ReBrCl3 in Pbca, orthorhombic by HSE06 → calculated least direct gap 2.33 eV
Zn6Mn2As2Te5 in I-4m2, tetragonal by HSE06 → calculated least direct gap 1.38 eV, calculated band gap with spin-orbit coupling 1.30 eV
AgMg2(PO4)2 in P21/c by HSE06 → calculated least direct gap 2.31 eV
LiBiO3 in Pccn, orthorhombic by HSE06 → calculated least direct gap 1.68 eV [measured: optical gap 1.63 eV (diffuse reflectance)]
Ag4TeO5 in I4/m, tetragonal by r²SCANh → calculated least direct gap 0.92 eV, density 7.71 g/cm³, energy above competing phases 19 meV/atom
Li5(B2H7)2(BH4)3 in Cmmm, orthorhombic by r2SCAN → calculated least direct gap 6.14 eV
NaRuAlH6 in F-43m, cubic by HSE06 → calculated least direct gap 1.91 eV
Mg3IrO5 in P-1 by r2SCAN → calculated least direct gap 0.31 eV
WN2 in P42nm, tetragonal, nonmagnetic calculation by r2SCAN → calculated least direct gap 0.55 eV
K6Be4O(CO3)6 in R-3, rhombohedral by HSE06 → calculated least direct gap 6.67 eV
AgSbO3 in C2/m, monoclinic by HSE06 → calculated least direct gap 1.74 eV [measured: AgSbO3 (Fd-3m): optical gap 2.3 eV (at room temperature, by spectroscopic ellipsometry, on a polished pressed pellet)]
LaLuCu2O6 in Pmn21, orthorhombic by r²SCAN+U → calculated least direct gap 0.27 eV
BiAuO2 in P21/m, monoclinic by HSE06 → calculated least direct gap 2.45 eV
T2-MgAl2C2 by HSE06 → calculated least direct gap 3.83 eV
CaZrTa2O6 in Pmmm, orthorhombic by r²SCANh → calculated least direct gap 0.76 eV, density 7.91 g/cm³, energy above competing phases -2 meV/atom
NaTh2AgSb2O2 in P-4m2, tetragonal by HSE06 → calculated least direct gap 0.68 eV